Simulation summary

Calculations on TiZn₃ (P6₃/mmc) with r2SCAN yield an atomic volume of 14.4 Å^3/atom. Experiment gives TiZn3 (Pm-3m) a volume of 15.20 Å³/atom (diffraction).

Calculations on TiPd₇Cu₄ (P3̄m1) with r2SCAN yield an atomic volume of 13.9 Å^3/atom.

Calculations on Cs₂LaPrS₄ (P2/m) with r2SCAN+rVV10 yield an atomic volume of 31.9 Å^3/atom.

Calculations on RbAgBeBr4 (P21/m) with r2SCAN+rVV10 yield an atomic volume of 28.0 Å^3/atom.